Computed values

NaCa2OsO6 in P2_1/c, monoclinic by DFT-HSE06 -> maximum absolute local magnetic moment on Os (atomic-sphere integration) 0.43 μB
CuNi2Se4 in Cmmm, orthorhombic by DFT-HSE06 -> maximum absolute local magnetic moment on Ni (atomic-sphere integration) 0.85 μB
AgPdV2S4 in P-3m1, trigonal by DFT-HSE06 -> maximum absolute local magnetic moment on V (atomic-sphere integration) 1.14 μB
ordered Rb1.5K0.5RuO4 in P-3m1, trigonal by DFT-HSE06 -> maximum absolute local magnetic moment on Ru (atomic-sphere integration) 0.82 μB, maximum absolute local magnetic moment on O (atomic-sphere integration) 0.17 μB
AgCoIrO6 in P-31c, trigonal by DFT-HSE06 -> maximum absolute local magnetic moment on Ir (atomic-sphere integration) 0.83 μB, maximum absolute local magnetic moment on O (atomic-sphere integration) 0.33 μB, maximum absolute local magnetic moment on Ag (atomic-sphere integration) 0.32 μB, maximum absolute local magnetic moment on Co (atomic-sphere integration) 0.15 μB
PdNbI6 in C2/m by DFT-HSE06 -> maximum absolute local magnetic moment on Nb (atomic-sphere integration) 0.79 μB
AgMnBrCl6 in C2, monoclinic by DFT-HSE06 -> maximum absolute local magnetic moment on Mn (atomic-sphere integration) 3.75 μB, maximum absolute local magnetic moment on Ag (atomic-sphere integration) 0.40 μB, maximum absolute local magnetic moment on Cl (atomic-sphere integration) 0.17 μB
Sr2NiMoO6 in P2_1/c, monoclinic by DFT-HSE06 -> maximum absolute local magnetic moment on Ni (atomic-sphere integration) 1.72 μB; vs expt.: Sr2NiMoO6 (I4/m): ordered moment 1.92 μB (for Ni, 2 K, neutron powder diffraction)
FeGa2Cl8 in C2/c by DFT-HSE06 -> maximum absolute local magnetic moment on Fe (atomic-sphere integration) 3.63 μB
Rb2CrBr2Cl2 in Cmce, orthorhombic by DFT-HSE06 -> maximum absolute local magnetic moment on Cr (atomic-sphere integration) 3.47 μB
TlCa3Fe2O8 in Pmm2, orthorhombic by DFT-HSE06 -> maximum absolute local magnetic moment on Fe (atomic-sphere integration) 3.62 μB, maximum absolute local magnetic moment on O (atomic-sphere integration) 0.13 μB
K2Co3ScF12 in C2/m, monoclinic by DFT-HSE06 -> maximum absolute local magnetic moment on Co (atomic-sphere integration) 3.19 μB
CuSb(PO4)2 in P2_1/m, monoclinic by DFT-HSE06 -> maximum absolute local magnetic moment on Cu (atomic-sphere integration) 0.78 μB, maximum absolute local magnetic moment on Sb (atomic-sphere integration) 0.14 μB, maximum absolute local magnetic moment on O (atomic-sphere integration) 0.10 μB
LiScVF6 in P42nm by DFT-HSE06 -> maximum absolute local magnetic moment on V (atomic-sphere integration) 2.27 μB
MnInBr3 in Pnma, orthorhombic by DFT-HSE06 -> maximum absolute local magnetic moment on Mn (atomic-sphere integration) 4.52 μB
CsMgTiF6 in Imma, orthorhombic by DFT-HSE06 -> maximum absolute local magnetic moment on Ti (atomic-sphere integration) 0.72 μB